First-principles data

1. tetragonal Tl2CrMnCl6 (thallium chromium manganese chloride) (P4/mmm), -3% uniaxial strain parallel to [100]: RPBE net magnetization 0.9 μ_B/atom
2. MgZnP2C2 (Pmm2): PET-OMAD-S (machine-learned potential) mean atomic volume 16 Å³ per atom
3. monoclinic Ir2PtPdSi4 (iridium platinum palladium silicide) (Pm), under biaxial strain of -3.6% in the (001) plane: PBEsol longest Pt bond length in the first coordination shell 3.012 Å, out-of-plane strain ε_⊥ for the (001) orientation 3.443 %
4. trigonal LaYS3 (lanthanum yttrium sulfide) (P3m1), +0.5% uniaxial strain parallel to [11-20]: GW (G0W0 from PBE) calculated energy band gap 3.1 eV [lab value: unstrained LaYS3 (P21/m): band gap 2.0 eV (at an unstated temperature)]
5. rhombohedral Mg5Zn3Se8 (magnesium zinc selenide) (R3m): HSE06 calculated energy band gap 1.1 eV
6. wurtzite BeTe: PBE+D3(BJ) arithmetic mean of the Voigt and Reuss shear moduli 42.14 GPa, isotropic Young's modulus in the Voigt–Reuss–Hill (VRH) scheme 103.0 GPa, single-crystal elastic constant C11 123.0 GPa, single-crystal elastic constant C12 36.96 GPa, single-crystal elastic constant C13 22.60 GPa
7. rhombohedral PbCdSe2 (lead cadmium selenide) (R-3m): SevenNet-0 (machine-learned potential) (remark: without LO-TO splitting) maximum zone-center phonon frequency (no LO-TO splitting) 162 cm-1
8. beta-N4Sn3: PBEsol calculated lowest direct band-gap energy E_dir 0.265 eV [lab value: N4Sn3 (γ, spinel, Fd-3m): band gap 1.6 eV (direct, approximate)]
9. antifluorite Li2S (Fm-3m), under biaxial strain of -1% in the (001) plane: PBEsol ρ_calc 1.713 g cm⁻³, average nearest-neighbor distance 2.436 Å, shortest S–X distance (X in the first shell) 2.436 Å, longest S bond length in the first coordination shell 2.436 Å, out-of-plane strain ε_⊥ for the (001) orientation 0.481 % [lab value: unstrained Li2S (fluorite, Fm-3m): density 1.63 g/cm³ (X-ray)]
10. HfTi3O8 (Cmmm), +2% uniaxial strain along [100]: PBE mean atomic volume 11 Å³ per atom
11. NbRu2Pt (Fm-3m): RPBE mean atomic volume 16 Å³ per atom
12. trigonal CdCrSTe (P3m1), +1% uniaxial strain parallel to [1-100]: PBE density of states within about 0.2 eV of the Fermi energy 0.556 states/eV per atom, avg. Fermi velocity v_F 3.446 10⁵ m/s, spin polarisation in the vicinity of the Fermi level 1.87 %, largest atomic spin magnetic moment 3.005 μB